## W in Pm-3n
PET-OMat-S (machine-learned potential) results
V/N: 16.4 Å3/atom
measured: volume = 16.42 Å³/atom (diffraction)

## manganese cobalt fluoride (MnCoF6) in No. 148
PBEsol results
θ_D^el: 442.1 K